Relaxed structures from a DFT study of Pd on In's site in InSb (F-43m)

They can include metastable forms and reference structures, such as a clean host or a free molecule. Learned potentials proposed many of the starting structures, and made any amorphous part.

A periodic cell (In26PdSb27, charge -1), relaxed in HSE06:
54
Lattice="9.7811 0 -9.7811 0 9.7811 -9.7811 9.7811 9.7811 0" pbc="T T T"
In 12.979 13.023 -19.481
Sb 11.252 11.273 -18.068
Sb 18.131 17.947 -18.095
Sb 14.667 14.686 -17.931
In 12.977 9.88 -16.355
In 9.856 13.03 -16.351
In 16.277 13.045 -16.286
Sb 11.43 8.155 -14.693
Sb 8.182 11.421 -14.692
Sb 14.669 11.381 -14.674
Sb 11.422 14.682 -14.678
Sb 17.912 14.689 -14.673
Sb 14.669 17.998 -14.673
In 6.505 6.552 -13.051
In 9.794 9.772 -13.053
In 13.062 13.044 -13.062
In 13.046 6.544 -13.029
In 16.362 9.88 -12.99
In 19.487 13.044 -13.001
In 9.797 16.304 -13.023
Sb 11.417 4.875 -11.416
Sb 8.155 8.156 -11.404
Sb 14.71 8.16 -11.422
Sb 4.861 11.417 -11.375
Sb 11.421 11.413 -11.419
Sb 8.14 14.646 -11.424
Sb 14.669 14.689 -11.419
Sb 18.079 11.292 -11.29
Sb 11.223 17.95 -11.239
In 16.355 13.032 -9.857
In 9.78 6.498 -9.78
In 6.507 9.772 -9.764
In 13.056 9.77 -9.794
In 9.783 13.04 -9.778
In 6.56 16.317 -9.766
In 13.01 16.318 -9.783
Pd 9.769 19.535 -9.792
Sb 11.404 8.154 -8.157
Sb 14.703 11.414 -8.184
Sb 8.144 4.874 -8.145
Sb 4.859 8.16 -8.132
Sb 8.143 11.413 -8.14
Sb 11.43 14.64 -8.132
In 6.628 0.013 -6.617
In 3.284 3.235 -6.504
In 6.525 6.544 -6.522
In 13.056 6.545 -6.511
In 9.77 9.771 -6.505
In 9.781 16.305 -6.532
Sb 4.893 4.894 -4.886
Sb 8.138 8.155 -4.86
Sb 11.38 11.421 -4.866
In 6.506 3.239 -3.267
In 3.158 0.016 -3.159

A periodic cell (In26PdSb27, charge -2, net moment 1 μB), relaxed in HSE06:
54
Lattice="9.7811 0 -9.7811 0 9.7811 -9.7811 9.7811 9.7811 0" pbc="T T T"
In 12.976 13 -19.482
In 16.345 16.328 -19.504
Sb 11.25 11.274 -18.083
Sb 18.089 18 -18.07
Sb 14.659 14.671 -17.941
In 12.971 9.88 -16.367
In 9.858 13.005 -16.36
In 16.383 19.532 -16.374
In 16.274 13.047 -16.281
In 13.055 16.305 -16.292
In 19.516 16.322 -16.331
Sb 11.418 8.153 -14.705
Sb 8.163 11.424 -14.696
Sb 14.668 11.372 -14.675
Sb 11.408 14.67 -14.684
Sb 17.928 14.676 -14.666
Sb 14.669 17.973 -14.673
In 9.789 9.778 -13.062
In 13.065 13.046 -13.066
In 16.289 16.312 -13.05
In 13.04 6.55 -13.029
In 16.368 9.881 -12.978
In 6.52 13.033 -13.037
In 19.486 13.017 -12.99
In 9.84 16.323 -13.005
In 12.964 19.534 -12.964
Sb 11.419 4.874 -11.418
Sb 8.153 8.155 -11.407
Sb 14.715 8.156 -11.413
Sb 4.862 11.421 -11.397
Sb 11.42 11.414 -11.418
Sb 8.147 14.679 -11.416
Sb 14.677 14.675 -11.409
Sb 18.08 11.294 -11.275
Sb 11.263 18.001 -11.264
In 16.36 13.01 -9.858
In 9.781 6.494 -9.78
In 6.499 9.778 -9.771
In 13.065 9.776 -9.786
In 9.783 13.052 -9.778
In 13.005 16.327 -9.826
Pd 9.77 19.533 -9.791
Sb 11.408 8.153 -8.153
Sb 14.703 11.419 -8.164
Sb 8.142 4.874 -8.142
Sb 4.853 8.156 -8.142
Sb 8.144 11.414 -8.141
Sb 11.422 14.673 -8.139
In 3.27 3.248 -6.515
In 6.53 6.551 -6.523
In 9.776 9.777 -6.495
Sb 4.893 4.902 -4.887
Sb 11.399 11.424 -4.863
Sb 8.149 8.154 -4.849

A periodic cell (In26PdSb27, charge +1), relaxed in HSE06:
54
Lattice="9.7811 0 -9.7811 0 9.7811 -9.7811 9.7811 9.7811 0" pbc="T T T"
Sb 18.025 18.143 -18.052
Sb 11.376 11.121 -17.958
Sb 14.672 14.667 -17.959
In 9.77 6.624 -16.338
In 9.821 12.947 -16.324
Sb 14.662 11.462 -14.677
Sb 11.387 14.67 -14.668
Sb 17.94 14.668 -14.688
Sb 14.661 17.889 -14.68
Sb 11.426 8.139 -14.643
Sb 8.152 11.4 -14.639
In 9.78 9.76 -13.021
In 13.017 13.061 -13.028
In 16.302 16.281 -13.035
Sb 11.386 4.783 -11.399
Sb 8.161 8.108 -11.405
Sb 14.619 8.133 -11.438
Sb 17.935 11.105 -11.416
Sb 4.923 11.396 -11.409
Sb 11.388 11.42 -11.41
Sb 8.153 14.729 -11.41
Sb 14.656 14.668 -11.394
Sb 11.287 18.143 -11.32
Pd 9.766 0.113 -9.795
In 9.774 6.454 -9.789
In 3.215 6.627 -9.779
In 16.324 6.618 -9.784
In 6.545 9.758 -9.783
In 12.998 9.761 -9.799
In 3.233 12.945 -9.75
In 16.32 12.946 -9.806
In 9.766 13.074 -9.794
Sb 8.168 4.784 -8.171
Sb 11.386 8.11 -8.174
Sb 8.152 11.419 -8.172
Sb 14.616 11.396 -8.167
Sb 11.382 14.724 -8.174
Sb 4.923 8.139 -8.135
In 6.538 6.456 -6.552
In 9.763 9.761 -6.561
In 6.496 0.07 -6.51
In 3.232 3.315 -6.548
In 13.023 6.496 -6.541
In 3.319 9.768 -6.463
In 6.53 13.058 -6.546
Sb 4.883 4.873 -4.897
Sb 8.123 8.133 -4.939
Sb 11.395 11.399 -4.947
In 3.268 0.071 -3.286
In 6.433 9.744 -3.346
In 6.534 3.305 -3.247
In 3.226 6.457 -3.245
In 9.785 6.616 -3.243
In 9.746 12.948 -3.249

A periodic cell (In26PdSb27, charge -3), relaxed in HSE06 with forces of up to 0.12 eV/Å left:
54
Lattice="9.7811 0 -9.7811 0 9.7811 -9.7811 9.7811 9.7811 0" pbc="T T T"
In 12.941 12.935 -19.506
In 16.329 16.339 -19.454
Sb 11.181 11.201 -18.166
Sb 14.626 14.616 -17.975
Sb 18.006 18.077 -18.037
In 12.937 9.881 -16.41
In 9.84 12.932 -16.404
In 19.444 16.353 -16.357
In 16.257 13.04 -16.28
In 13.023 16.237 -16.315
In 16.306 19.479 -16.318
Sb 11.394 8.151 -14.727
Sb 14.649 11.342 -14.694
Sb 8.122 11.417 -14.698
Sb 11.36 14.618 -14.714
Sb 17.943 14.639 -14.665
Sb 14.659 17.866 -14.681
In 9.779 9.785 -13.075
In 13.061 13.041 -13.09
In 13.028 6.569 -13.034
In 16.364 9.883 -12.975
In 19.481 12.966 -12.976
In 6.543 13.072 -13.022
In 9.89 16.343 -13.005
In 16.308 16.259 -13.039
In 13.029 19.48 -13.029
Sb 11.417 4.864 -11.434
Sb 8.152 8.146 -11.412
Sb 14.711 8.155 -11.404
Sb 4.87 11.42 -11.438
Sb 11.414 11.417 -11.421
Sb 14.679 14.639 -11.403
Sb 8.157 14.736 -11.403
Sb 11.309 18.079 -11.327
Sb 18.093 11.25 -11.24
In 16.362 12.971 -9.856
In 12.994 16.352 -9.898
In 9.781 6.481 -9.782
In 6.493 9.785 -9.783
In 13.07 9.79 -9.778
In 9.782 13.073 -9.782
Pd 9.736 19.441 -9.822
Sb 11.407 8.148 -8.153
Sb 4.842 8.151 -8.167
Sb 11.402 14.739 -8.161
Sb 8.13 4.866 -8.143
Sb 8.146 11.417 -8.147
Sb 14.689 11.429 -8.129
In 6.531 6.569 -6.528
In 9.786 9.789 -6.487
In 13.02 13.076 -6.537
Sb 4.891 4.92 -4.889
Sb 11.432 11.426 -4.864
Sb 8.159 8.158 -4.844

A periodic cell (In26PdSb27, charge -1), relaxed in HSE06:
54
Lattice="9.7811 0 -9.7811 0 9.7811 -9.7811 9.7811 9.7811 0" pbc="T T T"
In 12.997 12.969 -19.497
In 16.334 16.364 -19.523
Sb 11.325 11.222 -18.011
Sb 18.031 18.082 -18.045
Sb 14.671 14.668 -17.949
In 9.744 6.593 -16.335
In 13.037 9.83 -16.306
In 9.848 12.972 -16.341
In 16.299 13.056 -16.297
In 13.043 16.283 -16.302
Sb 11.422 8.154 -14.674
Sb 8.155 11.424 -14.667
Sb 14.67 11.42 -14.672
Sb 11.397 14.668 -14.672
Sb 17.951 14.669 -14.67
Sb 14.674 17.921 -14.67
In 13.024 6.512 -13.024
In 9.783 9.777 -13.044
In 16.299 9.819 -13.044
In 19.518 12.974 -12.996
In 13.046 13.056 -13.043
In 16.306 16.283 -13.035
In 9.825 16.361 -13.013
Sb 11.41 4.838 -11.402
Sb 8.158 8.138 -11.403
Sb 14.672 8.149 -11.421
Sb 4.894 11.422 -11.405
Sb 11.408 11.418 -11.409
Sb 8.157 14.716 -11.407
Sb 14.674 14.667 -11.389
Sb 18.009 11.214 -11.339
Sb 11.296 18.08 -11.316
Pd 9.779 0.032 -9.786
In 9.783 6.483 -9.778
In 3.223 6.593 -9.813
In 6.519 9.776 -9.778
In 13.043 9.775 -9.784
In 16.351 12.971 -9.821
In 9.78 13.066 -9.781
Sb 11.406 8.138 -8.155
Sb 8.153 11.418 -8.152
Sb 14.663 11.419 -8.151
Sb 11.402 14.715 -8.157
Sb 8.161 4.838 -8.149
Sb 4.889 8.153 -8.139
In 6.541 0.011 -6.536
In 3.25 3.294 -6.53
In 6.539 6.512 -6.536
In 9.778 9.775 -6.516
Sb 4.891 4.901 -4.888
Sb 8.141 8.149 -4.887
Sb 11.411 11.42 -4.898
In 3.244 0.01 -3.24
In 6.533 3.288 -3.245

A periodic cell (In26PdSb27, charge -1), relaxed in DD-RSH-CAM:
54
Lattice="9.7811 0 -9.7811 0 9.7811 -9.7811 9.7811 9.7811 0" pbc="T T T"
In 12.976 13.02 -19.475
Sb 11.24 11.265 -18.08
Sb 18.13 17.951 -18.093
Sb 14.667 14.687 -17.932
In 12.971 9.889 -16.361
In 9.863 13.027 -16.355
In 16.275 13.045 -16.285
Sb 11.433 8.156 -14.696
Sb 8.183 11.422 -14.695
Sb 14.669 11.376 -14.674
Sb 11.422 14.683 -14.678
Sb 17.912 14.69 -14.673
Sb 14.668 18.004 -14.673
In 6.503 6.555 -13.052
In 9.795 9.772 -13.055
In 13.063 13.044 -13.063
In 13.045 6.545 -13.028
In 16.368 9.887 -12.984
In 19.481 13.042 -12.998
In 9.799 16.307 -13.021
Sb 11.419 4.87 -11.417
Sb 8.156 8.156 -11.403
Sb 14.714 8.161 -11.424
Sb 4.859 11.418 -11.374
Sb 11.421 11.413 -11.419
Sb 8.139 14.648 -11.425
Sb 14.668 14.69 -11.419
Sb 18.09 11.286 -11.278
Sb 11.225 17.954 -11.24
In 16.357 13.03 -9.864
In 9.78 6.494 -9.78
In 6.505 9.772 -9.764
In 13.057 9.77 -9.794
In 9.783 13.042 -9.778
In 6.561 16.32 -9.763
In 13.009 16.321 -9.785
Pd 9.768 19.52 -9.793
Sb 11.403 8.154 -8.158
Sb 14.706 11.415 -8.186
Sb 8.142 4.87 -8.143
Sb 4.855 8.162 -8.129
Sb 8.143 11.413 -8.14
Sb 11.432 14.64 -8.13
In 6.629 0.01 -6.618
In 3.285 3.233 -6.503
In 6.526 6.545 -6.522
In 13.057 6.548 -6.51
In 9.769 9.77 -6.503
In 9.779 16.307 -6.534
Sb 4.893 4.895 -4.887
Sb 8.136 8.155 -4.856
Sb 11.379 11.422 -4.863
In 6.506 3.238 -3.267
In 3.157 0.013 -3.158

A periodic cell (In26PdSb27, charge -2, net moment 1 μB), relaxed in DD-RSH-CAM with forces of up to 0.15 eV/Å left:
54
Lattice="9.7811 0 -9.7811 0 9.7811 -9.7811 9.7811 9.7811 0" pbc="T T T"
In 12.975 12.999 -19.48
In 16.346 16.332 -19.5
Sb 11.237 11.261 -18.096
Sb 18.088 18.011 -18.071
Sb 14.657 14.67 -17.939
In 12.968 9.883 -16.369
In 9.86 13.003 -16.362
In 16.382 19.533 -16.372
In 16.272 13.047 -16.278
In 13.057 16.31 -16.29
In 19.512 16.326 -16.332
Sb 11.418 8.152 -14.708
Sb 8.163 11.423 -14.695
Sb 14.668 11.365 -14.674
Sb 11.41 14.669 -14.688
Sb 17.925 14.677 -14.663
Sb 14.669 17.977 -14.673
In 9.791 9.777 -13.062
In 13.068 13.047 -13.069
In 16.287 16.317 -13.052
In 13.043 6.554 -13.03
In 16.371 9.882 -12.975
In 6.522 13.036 -13.035
In 19.483 13.015 -12.99
In 9.846 16.325 -13.004
In 12.966 19.535 -12.965
Sb 11.421 4.871 -11.422
Sb 8.154 8.153 -11.406
Sb 14.718 8.157 -11.412
Sb 4.862 11.419 -11.396
Sb 11.42 11.416 -11.42
Sb 8.148 14.684 -11.415
Sb 14.681 14.675 -11.412
Sb 18.091 11.28 -11.262
Sb 11.264 18.01 -11.264
In 16.36 13.008 -9.859
In 9.781 6.491 -9.779
In 6.499 9.777 -9.769
In 13.064 9.776 -9.788
In 9.784 13.055 -9.778
In 13.005 16.33 -9.83
Pd 9.77 19.524 -9.792
Sb 11.407 8.152 -8.153
Sb 14.703 11.415 -8.165
Sb 8.138 4.871 -8.139
Sb 4.849 8.155 -8.142
Sb 8.142 11.416 -8.14
Sb 11.422 14.679 -8.14
In 6.528 6.555 -6.52
In 9.774 9.776 -6.494
In 13.049 13.029 -6.519
Sb 4.892 4.898 -4.888
Sb 11.399 11.422 -4.863
Sb 8.15 8.152 -4.844

A periodic cell (In26PdSb27, charge +1), relaxed in DD-RSH-CAM:
54
Lattice="9.7811 0 -9.7811 0 9.7811 -9.7811 9.7811 9.7811 0" pbc="T T T"
Sb 18.026 18.155 -18.052
Sb 11.372 11.11 -17.964
Sb 14.672 14.667 -17.964
In 9.763 6.63 -16.342
In 9.829 12.94 -16.33
Sb 14.663 11.467 -14.677
Sb 11.382 14.67 -14.668
Sb 17.945 14.668 -14.688
Sb 14.661 17.887 -14.68
Sb 11.427 8.137 -14.645
Sb 8.152 11.402 -14.641
In 9.78 9.76 -13.024
In 13.016 13.065 -13.026
In 16.302 16.279 -13.035
Sb 11.386 4.777 -11.398
Sb 8.161 8.107 -11.405
Sb 14.62 8.13 -11.438
Sb 17.938 11.098 -11.413
Sb 4.922 11.398 -11.409
Sb 11.388 11.42 -11.409
Sb 8.153 14.734 -11.41
Sb 14.657 14.668 -11.388
Sb 11.287 18.155 -11.318
Pd 9.763 0.109 -9.797
In 9.774 6.451 -9.789
In 3.211 6.633 -9.786
In 16.328 6.624 -9.777
In 6.543 9.758 -9.784
In 13 9.761 -9.798
In 16.325 12.94 -9.813
In 9.766 13.076 -9.795
In 3.228 12.939 -9.742
Sb 8.169 4.778 -8.171
Sb 11.386 8.109 -8.174
Sb 8.152 11.418 -8.173
Sb 14.617 11.398 -8.166
Sb 11.381 14.728 -8.175
Sb 4.922 8.137 -8.134
In 6.54 6.454 -6.554
In 9.763 9.761 -6.559
In 6.495 0.067 -6.51
In 13.023 6.495 -6.541
In 3.319 9.773 -6.464
In 6.531 13.062 -6.548
In 13.012 13.098 -6.55
Sb 4.883 4.874 -4.897
Sb 8.123 8.13 -4.937
Sb 11.395 11.401 -4.945
In 3.268 0.067 -3.286
In 6.434 9.746 -3.346
In 6.535 3.306 -3.246
In 3.223 6.455 -3.243
In 9.792 6.622 -3.238
In 9.739 12.942 -3.244

A periodic cell (In26PdSb27, charge -3), relaxed in DD-RSH-CAM:
54
Lattice="9.7811 0 -9.7811 0 9.7811 -9.7811 9.7811 9.7811 0" pbc="T T T"
In 12.941 12.935 -19.506
In 16.329 16.339 -19.454
Sb 11.181 11.201 -18.166
Sb 14.626 14.616 -17.975
Sb 18.006 18.077 -18.037
In 12.937 9.881 -16.41
In 9.84 12.932 -16.404
In 19.444 16.353 -16.357
In 16.257 13.04 -16.28
In 13.023 16.237 -16.315
In 16.306 19.479 -16.318
Sb 11.394 8.151 -14.727
Sb 14.649 11.342 -14.694
Sb 8.122 11.417 -14.698
Sb 11.36 14.618 -14.714
Sb 17.943 14.639 -14.665
Sb 14.659 17.866 -14.681
In 9.779 9.785 -13.075
In 13.061 13.041 -13.09
In 13.028 6.569 -13.034
In 16.364 9.883 -12.975
In 19.481 12.966 -12.976
In 6.543 13.072 -13.022
In 9.89 16.343 -13.005
In 16.308 16.259 -13.039
In 13.029 19.48 -13.029
Sb 11.417 4.864 -11.434
Sb 8.152 8.146 -11.412
Sb 14.711 8.155 -11.404
Sb 4.87 11.42 -11.438
Sb 11.414 11.417 -11.421
Sb 14.679 14.639 -11.403
Sb 8.157 14.736 -11.403
Sb 11.309 18.079 -11.327
Sb 18.093 11.25 -11.24
In 16.362 12.971 -9.856
In 12.994 16.352 -9.898
In 9.781 6.481 -9.782
In 6.493 9.785 -9.783
In 13.07 9.79 -9.778
In 9.782 13.073 -9.782
Pd 9.736 19.441 -9.822
Sb 11.407 8.148 -8.153
Sb 4.842 8.151 -8.167
Sb 11.402 14.739 -8.161
Sb 8.13 4.866 -8.143
Sb 8.146 11.417 -8.147
Sb 14.689 11.429 -8.129
In 6.531 6.569 -6.528
In 9.786 9.789 -6.487
In 13.02 13.076 -6.537
Sb 4.891 4.92 -4.889
Sb 11.432 11.426 -4.864
Sb 8.159 8.158 -4.844

A periodic cell (In26PdSb27, charge -1), relaxed in DD-RSH-CAM:
54
Lattice="9.7811 0 -9.7811 0 9.7811 -9.7811 9.7811 9.7811 0" pbc="T T T"
In 12.994 12.966 -19.493
In 16.336 16.367 -19.518
Sb 11.32 11.214 -18.016
Sb 14.671 14.668 -17.952
Sb 18.031 18.089 -18.046
In 13.036 9.833 -16.307
In 9.853 12.969 -16.344
In 16.299 13.057 -16.297
In 13.043 16.282 -16.302
In 19.52 16.377 -16.338
Sb 11.423 8.153 -14.676
Sb 8.155 11.425 -14.668
Sb 14.67 11.421 -14.672
Sb 11.394 14.668 -14.672
Sb 17.954 14.669 -14.67
Sb 14.674 17.92 -14.67
In 13.023 6.512 -13.023
In 9.783 9.776 -13.045
In 16.299 9.822 -13.043
In 19.514 12.971 -12.993
In 13.046 13.057 -13.042
In 16.306 16.282 -13.035
In 9.829 16.364 -13.011
Sb 11.411 4.835 -11.402
Sb 8.159 8.138 -11.403
Sb 14.675 8.149 -11.421
Sb 4.893 11.423 -11.405
Sb 11.407 11.418 -11.409
Sb 8.157 14.719 -11.407
Sb 14.674 14.667 -11.386
Sb 18.013 11.209 -11.335
Sb 11.296 18.086 -11.315
Pd 9.777 0.027 -9.787
In 9.783 6.481 -9.778
In 3.221 6.596 -9.817
In 6.518 9.776 -9.777
In 13.044 9.775 -9.784
In 16.354 12.968 -9.825
In 9.78 13.067 -9.781
Sb 11.405 8.138 -8.155
Sb 8.153 11.418 -8.153
Sb 14.664 11.42 -8.151
Sb 11.402 14.719 -8.157
Sb 8.161 4.835 -8.149
Sb 4.887 8.152 -8.138
In 6.541 0.01 -6.536
In 3.25 3.295 -6.531
In 6.54 6.512 -6.536
In 9.778 9.775 -6.515
Sb 4.891 4.902 -4.888
Sb 8.141 8.148 -4.885
Sb 11.412 11.422 -4.897
In 3.244 0.009 -3.24
In 6.534 3.289 -3.245

A periodic cell (In26PdSb27, net moment 1 μB), relaxed in DD-RSH-CAM:
54
Lattice="9.7811 0 -9.7811 0 9.7811 -9.7811 9.7811 9.7811 0" pbc="T T T"
In 12.978 12.998 -19.514
In 16.343 16.355 -19.538
Sb 18.085 18.03 -18.054
Sb 11.294 11.213 -18.026
Sb 14.651 14.68 -17.951
In 9.829 13.001 -16.354
In 9.787 6.555 -16.313
In 13.015 9.849 -16.316
In 16.276 13.052 -16.318
Sb 11.432 8.15 -14.67
Sb 8.162 11.419 -14.672
Sb 14.651 11.426 -14.684
Sb 11.381 14.681 -14.681
Sb 17.905 14.684 -14.684
Sb 14.649 17.952 -14.679
In 16.304 9.857 -13.054
In 13.023 13.061 -13.058
In 6.501 6.545 -13.041
In 13.053 6.533 -13.02
In 9.787 9.775 -13.045
In 19.508 13.028 -13.018
Sb 11.403 4.862 -11.413
Sb 8.148 8.15 -11.411
Sb 14.7 8.162 -11.419
Sb 18.022 11.226 -11.353
Sb 4.878 11.419 -11.395
Sb 11.411 11.411 -11.412
Sb 8.143 14.682 -11.411
Sb 14.651 14.685 -11.415
Sb 11.249 18.041 -11.288
In 9.782 6.513 -9.787
In 3.213 6.58 -9.779
In 6.513 9.779 -9.777
In 13.052 9.775 -9.791
Pd 19.54 9.794 -9.791
In 16.35 13.015 -9.843
In 9.779 13.052 -9.785
Sb 8.155 4.861 -8.166
Sb 11.407 8.152 -8.161
Sb 8.143 11.417 -8.155
Sb 14.691 11.411 -8.178
Sb 4.875 8.162 -8.14
Sb 11.416 14.665 -8.144
In 6.57 0.031 -6.558
In 3.288 3.267 -6.522
In 6.53 6.531 -6.536
In 13.028 6.519 -6.523
In 9.775 9.78 -6.526
Sb 4.896 4.9 -4.892
Sb 8.133 8.162 -4.892
Sb 11.391 11.429 -4.9
In 6.517 3.275 -3.259
In 3.203 0.05 -3.219
In 9.783 6.571 -3.238
